Computed values

Calculations on SnO (Cmce) (started as Cmc21) with PBE+D3(BJ) yield a volume of 18 A^3/atom. In the lab, SnO (P4/nmm) shows a volume of 17.46 Å³/atom (diffraction).

With PBEsol+D3(BJ), we obtain for the Au-Ag-In compound AuAg3In2 (P-6m2, hexagonal) (+1.2% biaxial strain parallel to (0001)) a DOS within ~0.2 eV of EF of 0.225 states/eV per atom.

Calculations on Cl2 K5 P1 S4 (Amm2, orthorhombic) with PET-OMAD-S (machine-learned potential) yield an E_form of -1.3 eV per atom.

With DFT-PBE, we obtain for rhombohedral BaTiO3 a volume of 13 A^3/atom. When it is measured, the volume is 12.83 Å³/atom (diffraction).

Calculations on the scandium lead niobium oxide ScPb2NbO6 (Amm2, orthorhombic) ((100) in-plane biaxial strain of +2%, no out-of-plane cell relaxation) with HSEsol yield a theoretical minimum vertical band gap of 3.862 eV. In experiments on unstrained ScPb2NbO6 (alloy, Pm-3m), the band gap is 3.2 eV (optical absorption edge).

With AM05, we obtain for fcc Ru a DOS within ~0.2 eV of EF of 1.031 states/eV per atom and a Fermi-surface average of vF of 7.014 10⁵ m/s.

With DFT-r2SCAN, we obtain for the zirconium carbide Zr6C5 (C2/m, monoclinic) (remark: doubtful) a volume of 14 A^3/atom.

Calculations on the In-Al-Bi compound InAlBi2 (Amm2, orthorhombic) with PW91 yield a DOS within ~0.2 eV of EF of 0.385 states/eV per atom, a Fermi-surface average of vF of 9.201 10⁵ m/s, a shear modulus (VRH average) of 21.44 GPa, a Hill-averaged Young's modulus of 55.09 GPa, a ν (Hill average) of 0.285 and a longitudinal acoustic velocity (polycrystalline average) of 2.988 km/s.

With DFT-r2SCAN, we obtain for the magnesium aluminum antimonide Mg14AlSb (P-6m2, hexagonal) a volume of 22 A^3/atom.

With GW (G0W0 from PBE), we obtain for Tl2As2SnS6 (P-3) (+2.4% biaxial strain in the (0001) plane) a theoretical energy gap of 1.4 eV. Measurements on unstrained Tl2As2SnS6 (P-3) find a band gap of 1.68 eV (powder, diffuse reflectance).

With MS2, we obtain for HfNbTi2O8 (Cmm2) a theoretical energy gap of 0.0 eV.

With DFT-PBEsol, we obtain for a two-dimensional structure of hafnium tin selenide HfSn3Se8 (in-plane strain: -2%, biaxial) a strain energy of 8.611 meV per atom and a mean in-plane 2D stress (positive = tensile) of -1.694 N/m.

With optB88-vdW, we obtain for W2Mo2BP (P21) (+1.5% uniaxial strain along [100], other dimensions held) a DOS within ~0.4 eV of EF of 0.567 states/eV per atom.

With SevenNet-l3i5 (machine-learned potential), we obtain for the actinium hydride AcH2 (Fm-3m, cubic) (uniaxial strain ∥ [111]: -1.5%) a strain energy of 0.333 meV per atom and a uniaxial stress (tension positive) of -0.458 GPa.

With vdW-DF-cx, we obtain for the lead selenide PbSe (Cmcm, orthorhombic) a shear modulus (VRH average) of 14.51 GPa, a Hill-averaged Young's modulus of 38.85 GPa, a ΔE relative to the B1 phase of 50.03 meV per atom and a ν (Hill average) of 0.339. Experimentally, PbSe (Fm-3m) has a Young's modulus of 65.2 GPa (300 K, ultrasonic pulse-echo) and a Poisson's ratio of 0.29 (300 K, from measured sound speeds, ultrasonic pulse-echo). Experimentally, PbSe (clausthalite, Fm-3m) has a shear modulus of 25.9 GPa.

Calculations on MoH (P42/mmc) with DFT-PBE yield a volume of 10 A^3/atom.

With PET-OMat-S (machine-learned potential), we obtain for TaNbVN3 (P-6) a bulk modulus B of 277 GPa.

Calculations on B2 NiGa (keeping the NiAl lattice) with DFT-PBEsol yield a DOS within ~0.2 eV of EF of 0.423 states/eV per atom, a Fermi-surface average of vF of 7.408 10⁵ m/s, a largest single-site spin moment (m_max) of 0.000 μB, an orientationally averaged unscreened plasma frequency of 7.324 eV and a product of resistivity and electron mean free path, averaged over directions of 7.028 10⁻¹⁶ Ω m².

With DFT-PBEsol, we obtain for ScTiCu2 (P4/mmm) (-1.2% biaxial strain in the (001) plane) a DOS within ~0.2 eV of EF of 1.103 states/eV per atom, a Fermi-surface average of vF of 2.391 10⁵ m/s, a spin polarization around the Fermi energy of 19.42 %, a largest single-site spin moment (m_max) of 0.358 μB, a strain energy of 2.168 meV per atom and a ⟨σ∥⟩ (tension positive) of -1.809 GPa.

Calculations on As2 Ga3 In2 P3 (Cm, monoclinic) (-1.5% biaxial strain parallel to (100)) with DFT-PBE yield a unit cell dimension a of 13.55 Å, a cell parameter along the b axis of 4.027 Å, a unit-cell parameter c of 9.838 Å, a crystal density of 4.791 g cm⁻³, an average nearest-neighbor distance of 2.425 Å and a smallest first-neighbour distance of arsenic of 2.465 Å.

Calculations on CsCl-type RuAl with revPBE (remark: without LO-TO splitting) yield an ω_max(Γ) of 308 cm⁻¹.

Calculations on the titanium tungsten aluminum carbide TiWAlC (P63mc, hexagonal) with DFT (LDA) yield a crystal density of 8.688 g cm⁻³ and an average nearest-neighbor distance of 2.251 Å.

With GFN1-xTB (tight binding), we obtain for the niobium titanium oxide NbTi3O8 (P2/m, monoclinic) (+2% biaxial strain parallel to (010)) a DOS within ~0.4 eV of EF of 0.278 states/eV per atom, a strain energy of 4.576 meV per atom and a ⟨σ∥⟩ (tension positive) of 4.040 GPa.

With DFT-PBEsol, we obtain for D022 MoAl3 an elastic modulus C44 of 96.01 GPa.

Calculations on the vanadium oxide V2O3 (Pnma, orthorhombic) with TPSS yield a net spin moment of 0.7 Bohr magnetons per atom.

With optB88-vdW, we obtain for the Fe-Mn-Pt-Ni compound Fe2MnPt3Ni2 (Pmmm, orthorhombic) a DOS within ~0.2 eV of EF of 0.905 states/eV per atom, a spin polarization around the Fermi energy of -26.31 % and a largest single-site spin moment (m_max) of 3.208 μB.

With rev-vdW-DF2, we obtain for Hf2ZrS3Se3 (P3m1) (+0.75% biaxial strain in the (0001) plane) a theoretical minimum vertical band gap of 0.954 eV.

With RPBE, we obtain for the barium zirconium telluride Ba2ZrTe4 (I4/mmm, tetragonal) (remark: doubtful) a DOS within ~0.2 eV of EF of 0.122 states/eV per atom.

With DFT-PBE, we obtain for Gd2 O2 Se1 (P-3m1, trigonal) (uniaxial strain ∥ [0001]: -3.6%) a theoretical energy gap of 1.6 eV. As measured, unstrained Gd2 O2 Se1 (P-3m1) has a band gap of 3.6 eV (powder).

Calculations on the cadmium zinc tungsten oxide CdZnW2O8 (P2, monoclinic) with PBEsol+U (remark: doubtful) yield a hole effective mass mh* harmonically averaged over directions of 1.196 m₀.

Calculations on Al3 As2 Ga2 N3 (Cm, monoclinic) with PET-OMat-S (machine-learned potential) yield a lowest zone-centre optic mode frequency (negative when imaginary) of 35.90 cm⁻¹.

With DFT-HSE06, we obtain for a two-dimensional structure of Ge1 Se1 an E_vac − E_CBM of 3.2 eV.